DFT results

According to B3LYP, rutile GeO2 (P42/mnm) has a C33 of 568 GPa, a C44 of 146 GPa and a C66 of 243 GPa. Experiment gives it a C33 of 599.4 GPa (single crystal, ultrasonics), a C44 of 161.5 GPa (rutile structure, 298 K) and a C66 of 258.4 GPa (rutile structure, 298 K).

According to HSE06+D3, In4Te3 (Pnnm) has a calculated Eg of 0.48 eV. As measured, it has a band gap of 0.48 eV.

At the r2SCAN level, monoclinic CrS shows a unit-cell parameter a of 3.816 Å, a lattice constant b of 5.890 Å, a c lattice constant of 6.060 Å and a unit cell parameter beta of 101.03 deg.

At the r2SCAN+D3 level, K3B6O10Br (R3m) shows an average volume per atom of 12.9 Å³ per atom. In the lab, it shows a volume of 13.08 Å³/atom (293 K, diffraction).

At the r2SCAN level, LaAu (Pnma) shows an average volume per atom of 27.6 Å³ per atom.

According to optB86b-vdW, NbAu2 (P6/mmm) has a unit-cell parameter a of 4.655 Å and a c lattice constant of 2.745 Å. In the lab, it shows a = 4.63, c = 2.73 Å (diffraction).

According to HSE06, corrected for spin-orbit coupling, SbSeI (Pnma) has a calculated smallest valence-to-conduction band separation at the same k-point of 1.94 eV.

According to r2SCAN0, δ′-LiAl3 (Pm-3m) has an average volume per atom of 16.0 Å³ per atom.

At the MS2 level, Cs2CdGe3S8 (P212121) shows a calculated Eg of 2.94 eV. Experimentally, it has a band gap of 3.38 eV (orthorhombic).

At the r2SCAN level, LiSrBO3 (P21/c) shows a calculated smallest valence-to-conduction band separation at the same k-point of 5.39 eV.

At the r2SCAN+D4 level, TlBiTe2 (R-3m) shows an E_f of -0.35 eV per atom.

According to r2SCANh, BaNd2ZnO5 (I4/mcm) (remark: of the electrons alone, at long wavelengths) has a refractive index n of 2.05 and an optical anisotropy Δn of 0.0198.